Computed values

compound; symmetry; case; theory; remark; result; measured
ordered Sn₀.₅Ge₀.₂₅Si₀.₂₅; Pmm2; -; DFT-LDA; -; "modulus of rigidity (Hill average) 33.06 GPa; modulus of elasticity (Hill average) 83.59 GPa"; -
TiSiC2; P3m1; -; MACE-MPA-0 (machine-learned potential); -; bulk modulus 164 GPa; -
ordered CdS₀.₅Se₀.₅; R3m; +1% biaxial strain in the (0001) plane; PBE+D3; -; average electron effective mass 0.08 m_e; -
HfNb₃O₈; C222; on the lattice of HfTi3O8; r2SCAN meta-GGA; -; "mean NN distance 1.951 Å; average distance from the Nb site to its 6 nearest neighbors 1.980 Å"; -
ordered ZnSn₀.₅Ge₀.₅O₃; R3; -; GGA-PBE; -; calculated electronic band gap 1.6 eV; -
AuMg₃; P6̄m2; -; WC; -; E_f -0.2 eV/atom; -
ordered KBr₀.₅I₀.₅; P4/mmm; -; GGA-PBE; -; average electron effective mass 0.33 m_e; -
hafnium germanate (HfGeO₄); Cmmm; -; GW (G0W0 from PBE); -; calculated direct band gap 2.985 eV; -
WMoO6; Pmn21; -1% biaxial strain in the (010) plane; r2SCAN+rVV10; -; "longest O bond length in the first coordination shell 2.004 Å; strain perpendicular to the (010) plane 1.414 %"; -
TiSSe; P6̄m2; P-6m2 order with 50% unlike pairs; GGA-PBEsol; doubtful; average DOS within approximately ±0.4 eV of the Fermi level 0.407 states/eV per atom; -
InB2N3; Cmc21; -; GGA-PBEsol; -; longest In bond length in the first coordination shell 2.329 Å; -
Ti₂AlC MAX phase; P6₃/mmc; -; DFT-LDA; doubtful: it includes the strain energy of another functional's geometry; E_f -0.8 eV/atom; -
CdMn₃Te₄; R3m; +2.4% biaxial strain in the (0001) plane; SevenNet-0 (machine-learned potential); -; volume 34 Å³/atom; -
LiGaSe2; R3m; -; PET-OMAD-S (machine-learned potential); -; E_f -0.8 eV/atom; -
M'-type yttrium orthotantalate; -; +2% biaxial strain in the (010) plane, other dimensions held; GGA-PBEsol; -; hole effective mass (harmonic mean over directions) 2.198 m_e; -
In4Si3O12; I-43d; -; GGA-PBEsol; -; volume 12 Å³/atom; -
RhCoAl₂; P4/mmm; +0.75% uniaxial strain along [100]; RPBE; -; volume 13 Å³/atom; -
Pb₃SnZr₂O₉; Cmmm; at 12 GPa; r2SCAN meta-GGA; -; hole effective mass (harmonic mean over directions) 0.597 m_e; -
NbPtS₄; C2/m; -; PBE+D3(BJ); -; volume 19 Å³/atom; -
CaCu5-type LaNi5; P6/mmm; at 4 GPa; GGA-PBEsol; -; "cell length a 4.879 Å; cell parameter along the c axis 3.894 Å; density 8.943 g/cm^3; mean NN distance 2.472 Å; distance from lanthanum to the closest atom in its first coordination shell 2.817 Å; longest La bond length in the first coordination shell 3.121 Å"; "LaNi5 (CaCu5 type, P6/mmm) at ambient pressure: density 8.3 g/cm³ (X-ray density from lattice constants); LaNi5 (P6/mmm) at ambient pressure: a = 5.018 Å (X-ray diffraction)"
In₂B₂N₃P; P3m1; -; PBE+D3(BJ); -; average DOS within approximately ±0.2 eV of the Fermi level 0.269 states/eV per atom; -
Ba2SbVO6; P4/mmm; -; HSE06 hybrid DFT; -; largest local magnetic moment (spin contribution) 1.409 μB; -
anti-CdCl2-type dicesium oxide; R3̄m; +1.2% biaxial strain in the (0001) plane; r2SCAN meta-GGA; without LO-TO splitting; highest Γ-point phonon frequency 272 cm-1; -
Cu₄GaTaO₈; I4̄m2; -; PET-OMat-S (machine-learned potential); -; C44 25.91 GPa; -
Zr₃N₂O₃; Cmc2₁; -; GGA-PBEsol; -; calculated direct band gap 2.829 eV; -
tungstia (WO₃); P2₁/c; -; GGA-PBEsol; doubtful; average electron effective mass 0.55 m_e; -
Ge₃Sb₄; P6₃/m; -; GGA-PBEsol; -; "density 5.135 g/cm^3; mean NN distance 2.705 Å; cell length a 10.99 Å; cell parameter along the c axis 4.361 Å; average distance from the Sb site to its 3 nearest neighbors 2.718 Å"; -
KSbO₂; R3̄m; -; HSE06@PBE; -; calculated electronic band gap 1.1 eV; -
ReMoSSe₃; P3m1; -; MACE-MPA-0 (machine-learned potential); doubtful: it includes the strain energy of another functional's geometry; E_f -0.4 eV/atom; -
Ru₂Co; Fmmm; -; GGA-PBEsol; -; volume 13 Å³/atom; -
sodium cobalt oxide (NaCoO₂); C2/m; -; MACE-MPA-0 (machine-learned potential); "doubtful: it relaxed to a cell whose proportions differ from the given one's by over 8%; without LO-TO splitting"; highest Γ-point phonon frequency 400 cm-1; NaCoO2 (R-3m): highest zone-centre phonon 586 cm⁻¹ (powder, Raman scattering)
Al₂GeSiO₇; Cm; -; r2SCAN+D3(BJ)-ATM; doubtful: it includes the strain energy of another functional's geometry; E_f -2.8 eV/atom; -